Computed values

Within vdW-DF-cx, PbHfO3 (Pbam) is found to have a single-crystal elastic constant C33 of 265 GPa, a single-crystal elastic constant C44 of 72.9 GPa and a single-crystal elastic constant C66 of 85.9 GPa.

tetragonal CsPb2Br5 (I4/mcm) was studied in r²SCAN+rVV10, corrected for spin-orbit coupling, where its ΔE_f equals -1.27 eV atom⁻¹.

Within DFT-LDA, La2O7Zr2 (Fd-3m) is found to have a ΔE_f of -3.84 eV atom⁻¹. In experiments on La2O7Zr2 (Fd-3m), the formation enthalpy is -4102 kJ/mol, or -3.865 eV/atom (powder, 298 K, high-temperature oxide melt drop solution calorimetry).

rocksalt HRb (Fm-3m) was studied in revPBE+D3, where its ΔE_f equals -0.23 eV atom⁻¹. As measured, it has a formation enthalpy of -13 kcal/mol (rock-salt).